Ca2Au3In4 (Pnma): calculated and measured properties

### Volume
| source | value | notes |
|---|---|---|
| r2SCAN | 23.42 Å³/atom | calculated |
| experiment | 22.93 Å³/atom | diffraction |